Computed values

compound & space group & case & method & remark & result & observed \\
\hline
W2PtAl5 & #123 & gallium-on-aluminum substitution (Ga_Al) (next to 8 Al and 4 W), 1/20 substitution & GGA-PBEsol & doubtful: the average over energy may be far from the value at the Fermi level itself, and can even change the other way & density of states within about 0.4 eV of the Fermi level 0.503 states/eV per atom & - \\
Cr2MoS6 & C2/m & sheet, 2 layers & PBE+D3(BJ) & - & density of states within about 0.2 eV of the Fermi level 0.529 states/eV per atom; spin polarisation near the Fermi level 37.57 %; largest spin moment on one atom 1.295 μB & - \\
rock-salt ScN & #225 & neutral hydrogen at an interstitial site (H_i), supercell of 32 atoms, under scandium-rich conditions & LDA & doubtful: it includes the strain energy of another functional's geometry & formation energy 0.42 eV & - \\
zinc-blende GaAs & #216 & - & Tersoff (force field) & - & volume 22.6 Å³ per atom & volume = 22.59 Å³/atom (diffraction) \\
2H-AgCoO2 & #194 & - & HSEsol & - & calculated band gap 2.51 eV & - \\
(110)-oriented BiNbTe4 surface & #74 & 5.7 Å thick layer & HSE & - & calculated band gap 0.41 eV & - \\
(110)-oriented RuCoPtNi surface & #99 & 3.7 Å thick layer & MACE-MPA-0 (machine-learned potential) & - & surface energy 2.18 J/m² & - \\
(001)-oriented rock-salt ZrN surface & #225 & 11.4 Å thick layer & r²SCAN & - & density of states within about 0.2 eV of the Fermi level 0.329 states/eV per atom & - \\
TaMoN2 & #156 & carbon-on-nitrogen substitution (C_N) (site 4 of 4), x_C = 6.25% & r²SCAN & - & lattice constant a 2.899 Å; lattice constant c 11.51 Å; change in volume per atom 0.499 % & - \\
(110)-oriented zinc-blende CdTe surface & #216 & 11.7 Å thick layer & GGA-PBE & - & calculated band gap 1.25 eV & bulk CdTe (sphalerite, F-43m): band gap = 1.5 eV (at Γ) \\
(100)-oriented LaIrSi3 surface & #107 & 8.6 Å thick layer & GGA-PBE & - & calculated band gap 0.00 eV & bulk LaIrSi3 (I4mm): band gap = 0 eV (a metal, no gap) \\
BiSbSTe2 & #160 & sheet, 2 layers thick & r²SCAN+rVV10 & doubtful & ionization energy 5.26 eV & - \\
TaVO5 & P21/m & - & GGA-PBEsol & - & volume 12.9 Å³ per atom & TaVO5 (Pnma): volume = 16.19 Å³/atom (diffraction) \\
Li2SbAsO6 & #146 & - & GGA-PBEsol & doubtful & hole mass (harmonic mean over directions) 3.107 m_e & - \\
(0001)-oriented SnO2 surface & #154 & 12.8 Å thick layer & r²SCAN & doubtful: it includes the strain energy of another functional's geometry & surface energy 0.29 J/m² & - \\
corundum-type In2O3 & R-3c & (0001) surface, 7.2 Å film & HSE & - & calculated band gap 3.07 eV & bulk In2O3 (corundum type, R-3c): band gap = 3.0 eV (approximate) \\